DFT results

At the r2SCAN+rVV10 level, orthorhombic BaSc2F8 in Cmmm, no. 65 shows a density of 3.12 g cm⁻³, a decomposition energy ΔE_d (compound minus competing phases) of 79 meV atom⁻¹ and a cohesive energy of the solid of 5.84 eV per atom.
When I (Cmce) is measured, the volume is 42.63 Å³/atom (diffraction). At the DFT-PBE level, tetragonal I (iodine) in P41212, no. 92 shows a volume of 52 A^3/atom.
According to G0W0@r2SCAN (with r2SCAN's spin-orbit coupling added), tetragonal RbPoF5 in I4mm, no. 107 has a calculated direct bandgap E_g,dir (G0W0 with SOC) of 8.92 eV and a calculated minimum direct gap minus fundamental gap from G0W0 with spin-orbit coupling of 0.04 eV.
At the DFT-r2SCAN level, monoclinic Ni11Be9 in C2/m, no. 12 shows a formation energy per atom of -0.4 eV per atom.
According to DFT-r2SCAN, orthorhombic CrNiB in Cmcm, no. 63 (no spin) has a density of 7.48 g cm⁻³, a cohesive energy of the solid of 4.98 eV per atom and a N(E_F) of 0.766 per eV per atom.
When CdCl2 (R-3m) is measured, the volume is 24.94 Å³/atom (diffraction). At the vdW-DF3-opt2 level, rhombohedral CdCl2 (cadmium chloride) in R-3m, no. 166 shows a volume of 25 A^3/atom.
According to DFT-r2SCAN, antiperovskite Sc3InB has a modulus of rigidity of 61 GPa and an elastic modulus (E) of 146 GPa.
According to r2SCAN+rVV10, monoclinic ordered Rb0.5K0.5GeCl3 in P21, no. 4 has a calculated energy gap of 3.9 eV.
At the r2SCAN+U level, monoclinic MnZrV2O8 in P2, no. 3 shows a highest magnetic moment on any atom of 4.11 μB, a saturation magnetization of 0.46 T and an energy advantage of parallel spin alignment over the best alternative arrangement of 1 meV per magnetic atom.
According to DFT-r2SCAN, AuAlS2 in I-42d has a density of 5.74 g cm⁻³, a decomposition energy ΔE_d (compound minus competing phases) of 146 meV atom⁻¹ and a cohesive energy of the solid of 3.94 eV per atom.
In experiments on CaS (Fm-3m), the volume is 23.03 Å³/atom (diffraction). At the r2SCAN+rVV10 level, zinc-blende calcium sulfide shows a volume of 31 A^3/atom.
At the DFT-PBE level, monoclinic Na2CN2 (disodium cyanamide) in C2/m, no. 12 shows a formation energy per atom of -0.4 eV per atom.